Formula & Symmetry & System & Method & Remark & Result & experiment \\
\hline
Fe3NiO4 & Pmmm & Ga substituting for Fe (site 1 of 2), under +1% of biaxial strain in the (001) plane ({110} on the underlying cubic axes), 8.33% Ga & DFT (PBEsol) & - & total spin moment ms of the cell 47.92 Bohr magnetons; maximum atom-resolved spin moment 3.641 Bohr magnetons & - \\
PtNiSi2 & Pmc2_1, No. 26 & (0 1 0)-oriented surface, 17.6 Å thick & r2SCAN meta-GGA & - & work function 4.71 eV & - \\
Sn4S7Se & Pm & - & r2SCAN+D3(BJ) & - & cell length a 6.374 Å; lattice parameter b 3.682 Å; unit cell dimension c 11.97 Å & - \\
WC-type NbN & - & P atom occupying a N lattice site (PN), biaxial ε∥ = -0.5% on (0001), doping level 1/27 & MACE-MPA-0 (machine-learned potential) & - & substitution energy 2.98 eV & - \\
cubic AlSb & - & - & revPBE & - & volume 30.9 Å³/atom & volume 28.86 Å³/atom (diffraction) \\
YTiGe & P4/nmm, No. 129 & neutral vacant Y site (VY), supercell size: 24 atoms, reference: pure elements & PET-OMat-S (machine-learned potential) & - & formation energy E_f 3.13 eV & - \\
Al5AsSb4 & R3m, No. 160 & (11-20)-oriented surface, 8.6 Å thick & PET-OMat-S (machine-learned potential) & - & γ_surf 0.53 J/m² & - \\
InGaAlAs3 & Imm2, No. 44 & - & DFT (PBEsol) & doubtful: the gap is so narrow that the bands may be inverted & me* 0.02 mₑ & - \\